Q: What does r2SCAN+rVV10 give for the (11-20) surface plane of Th2ReAl3 intermetallic (space group P63/mmc, No. 194)?
A: The surface energy γ is 1.7 J m-2.

Q: What does the study of a defect (r2SCAN, against HSE06's band edges) give for Bi_{Ti} in barium strontium titanium oxide Ba7SrTi8O24 (space group I4mm, No. 107)?
A: The defect formation energy E_f (EF at midgap, most favorable chemical potentials) is 0.81 eV.

Task: estimate the DFT (r2SCAN) result for V_{Se}^0 in rubidium bismuth selenide Rb2Bi4Se7 (space group P21/m, No. 11).
Answer: net magnetic moment of the vacancy supercell relative to the pristine supercell 0.00 μB

Task: estimate the DFT (r2SCAN) result for Zr2Be2In (space group P4/mbm).
Answer: G 89 GPa and tensile modulus 213 GPa

Q: What does r2SCAN+rVV10 give for the (01-18) surface plane of strontium telluride Sr4Te3 (space group R-3m, No. 166)?
A: The work function Φ is 2.5 eV.

Task: estimate the r2SCAN+rVV10 result for rock-salt ZrC.
Answer: formation enthalpy -1.0 eV/atom
Experimentally, it has a formation enthalpy of -192 kJ/mol (face-centred cubic, 298 K).

Task: estimate the r2SCAN+rVV10, against HSE06's band edges result for As_{S} in CdI2-type SiS2.
Answer: donor depth below Ec 0.97 eV, acceptor energy level EA measured from the top of the valence band 1.25 eV and min(ET − EV, EC − ET) for the deepest defect level 0.97 eV

Task: estimate the hybrid DFT (HSE06) result for Cd2Ta2O7 (space group Fd-3m).
Answer: calculated energy band gap 3.7 eV
Experimentally, it has a band gap of 3.35 eV.

Task: estimate the DFT (r2SCAN) result for the (001) surface plane of Pd3AgBe2 intermetallic (space group P4/mmm, No. 123).
Answer: surface energy γ 1.3 J m-2

Task: estimate the DFT (r2SCAN) result for the (111) surface plane of iron boride FeB (space group Cmcm, No. 63).
Answer: surface energy γ 2.2 J m-2

Q: What does DFT (r2SCAN) give for the (001) surface plane of GdPtZn2 intermetallic (space group Cmcm, No. 63)?
A: The surface energy γ is 1.2 J m-2.

Task: estimate the r2SCAN+rVV10 result for YBO3 (space group Cmcm, No. 63).
Answer: calculated energy band gap 5.9 eV

Task: estimate the the study of adsorption in HSE06 (starting from r2SCAN's structures) result for the (0001) surface plane of bismuth tin telluride Bi2Sn3Te6 (space group R-3m, No. 166).
Answer: HSE06 adsorption energy of O 2.21 eV, HSE06 adsorption energy of S 1.03 eV and E_ads(O) − E_ads(S) (HSE06) 1.18 eV

Q: What does r2SCAN, averaged at 300 K, over all directions give for the strontium tin sulfide SrSnS3 (space group Pnma, No. 62)?
A: The avg. mh* is 1.02 m0.

Q: What does DFT (r2SCAN) give for the (123) surface plane of TiTa6W5 intermetallic (space group Immm, No. 71)?
A: The surface energy γ is 2.9 J m-2.

Q: What does DFT (r2SCAN) give for the actinium vanadium nitride Ac3VN5 (space group I4/mcm, No. 140)?
A: The largest atom-resolved magnetic moment is 0.54 μB, the magnetisation μ0M is 0.08 T, the abs(P(EF)) is 90 % and the min(E_non-FM) − EFM is 18 meV per magnetic atom.

Q: What does hybrid DFT (HSE06) give for HfSnO4 (space group Cmmm)?
A: The calculated Eg^dir is 4.17 eV and the calculated band gap in the presence of spin-orbit coupling is 4.17 eV.

Q: What does DFT (r2SCAN) give for In3PS2 (space group Immm)?
A: The net spin moment is 0.0 μB per atom.

Task: estimate the DFT (r2SCAN) result for ScNb4C4 (space group C2/m).
Answer: formation enthalpy -0.7 eV/atom

Task: estimate the G0W0 from r2SCAN result for the bismuth scandium sulfide BiScS3 (space group R3c, No. 161) (start: r²SCAN).
Answer: minimum direct G0W0 band gap (r2SCAN starting point) 2.67 eV and smallest vertical gap minus band gap by single-shot GW on r2SCAN orbitals 0.02 eV

Task: estimate the r2SCAN+rVV10 result for the barium vanadium oxide Ba3V2O8 (space group R-3m, No. 166).
Answer: calculated Eg^dir 4.36 eV
As measured, Ba3V2O8 (R-3m) has a band gap of 3.8 eV (powder, diffuse reflectance).

Task: estimate the DFT (r2SCAN) result for the (01-1) surface plane of La27Ir17Zn intermetallic (space group P1, No. 1).
Answer: surface energy γ 0.8 J m-2

Task: estimate the a fit to the RPA's screening (on r2SCAN's bands) result for KAg2SbS4 (space group I-42m, No. 121).
Answer: screening wave vector 1.23 Å⁻¹

Q: What does r2SCANh give for the zinc beryllium tantalum nitride Zn15BeTa8N24 (space group P1, No. 1)?
A: The volume is 12 A^3/atom.